HSE06 predicts that orthorhombic AlGeP in Imm2 has an ε∞ of 9.77, a minimum optical phonon frequency at q = 0 of 106 cm-1 and a frequency of the highest optical mode at the Γ point (LO–TO splitting included) of 465 cm-1.
r²SCAN gives orthorhombic Cs2Na3(CN2)2(N3) in Fmm2 an ε∞ of 2.86, a lowest optic-mode frequency ω_opt,min of 49 cm-1, a frequency of the highest optical mode at the Γ point (LO–TO splitting included) of 2179 cm-1 and an in-phase vibration frequency of Na and its periodic replicas of 159 cm-1.
r²SCAN gives BiSn3Se4Br in Cm an ε∞ of 17.82.
r²SCAN predicts that BeTiO3 in Pmc21 has an ε∞ of 3.75, a minimum optical phonon frequency at q = 0 of 81 cm-1 and a frequency of the highest optical mode at the Γ point (LO–TO splitting included) of 979 cm-1.
r²SCAN predicts that RuSi4P4 in P1 has an ε∞ of 13.47, a lowest optic-mode frequency ω_opt,min of 202 cm-1, a frequency of the highest optical mode at the Γ point (LO–TO splitting included) of 534 cm-1, a maximum refractive index n over all polarization directions of 3.72 and a mean Born dynamical charge on Ru of -5.40 e.
HSE06 predicts that orthorhombic CsTl2BiF6 in Pmmm has an ε∞ of 2.99, a lowest optic-mode frequency ω_opt,min of -52 cm-1 and a frequency of the highest phonon mode of 372 cm-1.
HSE06 predicts that AsPO4 in P21 has an ε∞ of 3.08, a minimum optical phonon frequency at q = 0 of 58 cm-1 and a frequency of the highest optical mode at the Γ point (LO–TO splitting included) of 1267 cm-1.
r²SCAN predicts that CuBC4N4 in P-43m has an ε∞ of 3.14.
HSE06 predicts that KBeAs in C2/m has an ε∞ of 5.33, a minimum optical phonon frequency at q = 0 of 57 cm-1 and a frequency of the highest optical mode at the Γ point (LO–TO splitting included) of 656 cm-1.
r²SCAN gives β2-Na2ThF6 an ε∞ of 2.29, a lowest optic-mode frequency ω_opt,min of 53 cm-1, a frequency of the highest optical mode at the Γ point (LO–TO splitting included) of 475 cm-1 and an in-phase vibration frequency of Na and its periodic replicas of 190 cm-1.
r²SCAN gives orthorhombic CsLi4Cl5 in Pmc2_1 an ε∞ of 2.48, a minimum optical phonon frequency at q = 0 of 27 cm-1, a frequency of the highest optical mode at the Γ point (LO–TO splitting included) of 445 cm-1 and an average polar-mode frequency ⟨ω⟩ of 77 cm-1.
r²SCAN gives monoclinic TlLuSi2O7 in C2 an ε∞ of 3.58, a minimum optical phonon frequency at q = 0 of 72 cm-1 and a frequency of the highest optical mode at the Γ point (LO–TO splitting included) of 1166 cm-1.
r²SCAN predicts that AgPbF3 in R3c has an ε∞ of 3.62, a minimum optical phonon frequency at q = 0 of 69 cm-1, a frequency of the highest optical mode at the Γ point (LO–TO splitting included) of 347 cm-1 and an average polar-mode frequency ⟨ω⟩ of 150 cm-1.
r²SCAN gives monoclinic NaAu(SO4)2 in P2_1/c an ε∞ of 3.14, a minimum optical phonon frequency at q = 0 of 39 cm-1, a frequency of the highest optical mode at the Γ point (LO–TO splitting included) of 1364 cm-1, a frequency of the softest polar mode of 39 cm-1 and a Δn(0) of 1.34.
r²SCAN gives SiOSe in Cmc21 an ε∞ of 3.89.
r²SCAN predicts that trigonal Mg3Sb2 in P-3m1 has an ε∞ of 11.27, a minimum optical phonon frequency at q = 0 of 77 cm-1 and a frequency of the highest optical mode at the Γ point (LO–TO splitting included) of 266 cm-1.
r²SCAN gives Be7GeN6 in R-3m an ε∞ of 4.56, a lowest optic-mode frequency ω_opt,min of 160 cm-1, a frequency of the highest optical mode at the Γ point (LO–TO splitting included) of 1154 cm-1 and a width of the range with a negative dielectric constant within the 770–1250 cm⁻¹ window of 29 cm-1.
r²SCAN predicts that rocksalt AgCl has an ε∞ of 4.52, a lowest optic-mode frequency ω_opt,min of 115 cm-1, a frequency of the highest optical mode at the Γ point (LO–TO splitting included) of 179 cm-1 and a vibrational frequency of Ag with all other atoms fixed of 70 cm-1. In the lab, AgCl (Fm-3m) shows an electronic permittivity of 4.
r²SCAN predicts that GeIBr in Pnma has an ε∞ of 6.80.
r²SCAN predicts that orthorhombic Rb2Be2Si2O7 in Pnn2 has an ε∞ of 2.40, a minimum optical phonon frequency at q = 0 of 27 cm-1, a frequency of the highest optical mode at the Γ point (LO–TO splitting included) of 1195 cm-1 and an average polar-mode frequency ⟨ω⟩ of 109 cm-1.
r²SCAN predicts that monoclinic LuAlF6 in P2_1/m has an ε∞ of 2.29, a minimum optical phonon frequency at q = 0 of 83 cm-1 and a frequency of the highest optical mode at the Γ point (LO–TO splitting included) of 775 cm-1.
r²SCAN gives Nd2V2O4(SeO3)4·H2O in C2/c an ε∞ of 3.68, a lowest optic-mode frequency ω_opt,min of 44 cm-1, a frequency of the highest optical mode at the Γ point (LO–TO splitting included) of 3760 cm-1, a maximum refractive index n over all polarization directions of 1.98 and a largest principal value of Z*(V) of 5.55 e.
r²SCAN predicts that monoclinic Mg(BF4)F in C2/c has an ε∞ of 1.83.
r²SCAN gives orthorhombic Na2LiI3 in Cmc2_1 an ε∞ of 2.84.